Computed values

GaRa4Te5 (space group C2/m) by HSE06 hybrid DFT => calculated min. direct gap 2.33 eV
BGGS (space group P1) by HSEsol => calculated energy gap 3.67 eV [measured: BaGa2GeS6 (trigonal, R3): band gap = 3.26 eV]
magnesium aluminate spinel (space group Fd-3m) by HSE06 hybrid DFT => calculated min. direct gap 7.25 eV
AgGdLi8 (space group P4mm) by r2SCAN meta-GGA => atomic volume 21.6 A^3/atom
ordered K0.5Li1.5S (space group P4/nmm), gap: HSE06, wavelength: 589, thickness: 500 by r2SCAN+rVV10 with independent particles and HSE06's gap, at long wavelengths => index of refraction n(λ → ∞) at the independent-particle level 1.91, IPA birefringence Δn(0) in the static limit 0.013
AlNa3P2 (space group Ibam) by r2SCAN meta-GGA => calculated density 1.96 g/cm³, energy above the lowest-energy combination of other phases -73 meV per atom, crystal binding energy relative to isolated atoms 2.92 eV atom⁻¹ [measured: density = 1.94 g/cm³ (orthorhombic, X-ray density)]
silver antimonate (space group P-31c) by r2SCAN+rVV10 => atomic volume 13.6 A^3/atom [measured: AgSbO3 (Fd-3m): volume = 13.44 Å³/atom (298 K, diffraction)]
tungsten dioxydiiodide (space group Pnma) by r2SCAN+rVV10 => atomic volume 24.5 A^3/atom
LuPt2Si2 (space group Fmmm) by r2SCAN meta-GGA => calculated density 12.25 g/cm³, crystal binding energy relative to isolated atoms 6.04 eV atom⁻¹, density of states at the Fermi energy 0.35 per eV per atom
cesium hexachloroantimonate (space group F-43m) by HSEsol => atomic volume 34.9 A^3/atom
F3IO3Pb2 (space group C2/m) by r2SCAN+rVV10 => formation energy from the elements -1.58 eV atom⁻¹
NSZr (space group P-3m1) by r2SCAN+rVV10 => calculated density 4.82 g/cm³, energy above the lowest-energy combination of other phases 206 meV per atom, crystal binding energy relative to isolated atoms 6.16 eV atom⁻¹, density of states at the Fermi energy 0.03 per eV per atom
Li8Pb3 (space group R-3m) by GGA-PBE => magnetic moment 0.00 Bohr magnetons per atom
AgCl2Rb (space group P4/nmm) by r2SCAN+rVV10 => calculated density 3.81 g/cm³, energy above the lowest-energy combination of other phases 34 meV per atom, crystal binding energy relative to isolated atoms 3.11 eV atom⁻¹
Na2HgIn (space group F-43m) by r2SCAN meta-GGA => atomic volume 23.8 A^3/atom
FeSSe (space group P21/c) by r2SCAN meta-GGA => calculated density 6.18 g/cm³, crystal binding energy relative to isolated atoms 3.78 eV atom⁻¹
vanadium pentoxide (space group C2) by r2SCAN meta-GGA => atomic volume 10.3 A^3/atom [measured: V2O5 (Pmmn): volume = 12.80 Å³/atom (292 K, diffraction)]
Au3CuS2 (space group P-1) by r2SCAN meta-GGA => calculated min. direct gap 1.81 eV
LuO6Pb2Sb (space group R3) by DD-r2SCANH with spin-orbit coupling => calculated energy gap 4.38 eV
CdTi(BO3)2 (space group R-3c) by r2SCAN meta-GGA => magnetic moment 0.00 Bohr magnetons per atom
K2FeVS4 (space group P4222) by r2SCAN meta-GGA => atomic volume 24.4 A^3/atom
FrSbSr (space group P4/nmm) by r2SCAN+rVV10 => formation energy from the elements -0.97 eV atom⁻¹
strontium orthotellurate (space group R-3) by GGA-PBE => atomic volume 15.5 A^3/atom [measured: Sr3TeO6 (P-1): volume = 14.36 Å³/atom (296 K, diffraction)]
As2Ge3 (space group P-3m1) by r2SCAN meta-GGA => calculated density 4.94 g/cm³, energy above the lowest-energy combination of other phases 37 meV per atom, crystal binding energy relative to isolated atoms 3.49 eV atom⁻¹